DFT results

compound, symmetry, case, functional, remark, result, experiment
LiSc, P4/mmm, -, DFT (PBEsol), -, density of states within about 0.2 eV of the Fermi energy 1.301 states/eV per atom; energy measured from that of the P4/nmm ordering with an unlike-pair fraction of 17% 67.14 meV per atom, -
trigonal Al2W3Ti3C4, P-3m1, "ε_biax = -2.25% in the (10-10) plane, all other strains zero", optB88-vdW, -, computed Eg 0.00 eV, -
hexagonal Ga2NBr, P-6m2, -, rVV10, -, atomic volume 21.8 Å³ per atom, -
cubic Na3AsSe4, I-43m, in the Na3PSe4 lattice, PET-OMAD-S (machine-learned potential), -, Voigt–Reuss–Hill shear modulus 9.42 GPa; Hill Young's modulus EH 25.12 GPa; C11 46.28 GPa; C12 14.33 GPa; C44 6.52 GPa; νH 0.332, -
InGa2Al2P5, R3m, -, PET-OMat-S (machine-learned potential), -, bulk elastic modulus 74 GPa, -
BiSbSeTe2, -, "2D sheet, uniaxial strain εyy = +0.8%, y in-plane and ⊥ shortest lattice vector", DFT (PBE), "doubtful: the k-points may have missed a band edge, or a crossing of bands", direction-averaged hole mass mh (harmonic mean) 1.042 m0, -
orthorhombic NbNaO3, Pnma, -, DFT-LDA, -, atomic volume 11.3 Å³ per atom, NbNaO3 (Pbcm): volume 11.88 Å³/atom (diffraction)
orthorhombic B2NP, Cmm2, -, PBE+D3(BJ), -, E_f -0.23 eV atom⁻¹, -
6H-ZnSe, P63mc, "+3% uniaxial strain along [1-100], other dimensions held", Stillinger-Weber (force field), -, strain energy 6.700 meV per atom; σ_uniaxial (tensile > 0) 3.224 GPa, -
hexagonal Ir6ZrBaSi4, P6/mmm, -, DFT-LDA, -, density of states within about 0.4 eV of the Fermi energy 0.392 states/eV per atom, -
cubic FeSiAs, F-43m, -, MACE-MPA-0 (machine-learned potential), -, vL (polycrystal) 4.401 km s⁻¹; polycrystalline shear wave velocity 1.175 km s⁻¹; Debye temperature derived from elastic moduli 165.5 K, -
rhombohedral AlGa2N3, R3, -, PET-OMat-S (machine-learned potential), -, atomic volume 11.4 Å³ per atom, -